Crystal & Symmetry & Case & measured & Functional & Remark & Debye temperature (elastic) [K] \\
\hline
Mo$_2$RhAl & P4/mmm, #123 & same cell size and shape as Mo$_2$RhCo & - & r2SCAN & - & 491.4 \\
tin diselenide & Pbca, #61 & - & SnSe2 (1T, CdI2-type, P-3m1): Debye temperature = 180 K (powder, calorimetric, low-temperature heat capacity) & r2SCAN & doubtful & 107.7 \\
FePtSe$_4$ & P2$_1$/c, #14 & - & - & PBEsol & doubtful & 343.6 \\
ordered In$_{0.875}$Al$_{0.125}$N & Amm2, #38 & - & - & PET-MAD-S 1.6 (machine-learned potential) & - & 412.0 \\
ScCr$_5$ & C2/m, #12 & - & - & PBEsol & - & 479.8 \\
Sc$_5$Ir$_6$Al & Immm, #71 & - & - & PBEsol & - & 353.6 \\
NaBeAs & P4/nmm, #129 & - & - & PBEsol & - & 390.3 \\
BeHgGeSe$_4$ & I$\bar{4}$, #82 & - & - & PBEsol & - & 224.9 \\
Ba2Ru4As3P & Amm2 & - & - & r2SCAN & - & 293.8 \\
TiMo & Pmmn, #59 & - & - & HSE06 & - & 433.7 \\
TaCoRu & P6$_3$/mmc, #194 & - & - & PBEsol & - & 398.2 \\
Sr$_4$Hg$_3$Ga & Pmm2, #25 & - & - & r2SCAN & - & 124.8 \\
Y2Cd3Si2 & C2/m & - & - & r2SCAN & - & 301.0 \\
zirconium monoboride & Pnma, #62 & - & - & PBEsol & - & 649.2 \\
Cd$_2$MnPN$_4$ & Fmm2, #42 & - & - & MACE-MPA-0 (machine-learned potential) & - & 394.6 \\
La$_5$P$_4$S & Immm, #71 & - & - & r2SCAN & - & 332.0 \\
Ti3ZrC3 & Cmcm & - & - & PBEsol & - & 726.8 \\
MgTaCo$_2$ & Fm$\bar{3}$m, #225 & - & - & r2SCAN & - & 435.6 \\
Sc$_4$Bi$_3$S & Cmmm, #65 & - & - & PBEsol & - & 262.3 \\
Al2Zr2Se3S3 & Pm & on the lattice of Sc2Zr2Se3S3 & - & r2SCAN & - & 297.4 \\
ordered Zr$_{0.5}$Ti$_{0.5}$PdSi & P$\bar{4}$m2, #115 & - & - & PBEsol & - & 398.1 \\
Cd2GeS4 & I-42m & - & - & PBEsol & - & 215.4 \\
ordered Cd$_{0.5}$Zn$_{0.5}$Se & P4/mmm, #123 & - & - & N12 & - & 252.1 \\
Li3NpO4 & Fmmm & - & - & PBEsol & - & 445.3 \\
LaY$_2$O$_4$ & Cmcm, #63 & - & - & PBEsol & - & 468.3 \\
TaWIrNi$_5$ & Amm2, #38 & - & - & PBEsol & - & 395.7 \\
Nb$_6$Mg$_3$Ag & Amm2, #38 & same cell size and shape as Nb$_6$AgHg$_3$ & - & r2SCAN & - & 322.9 \\
ordered Mg$_{0.5}$Cd$_{0.5}$Te & P4/mmm, #123 & - & - & r2SCAN & - & 235.9 \\
AuCu$_2$Ag & P4/mmm, #123 & - & - & r2SCAN & - & 241.8 \\
CsHP2MoO9 & P21/c & - & - & HSE06 & - & 237.9 \\
TlCdSbBr$_6$ & P312, #149 & - & - & PBEsol & - & 108.3 \\
Tl$_2$CdGeS$_4$ & I$\bar{4}$2m, #121 & - & - & PBEsol & - & 164.6 \\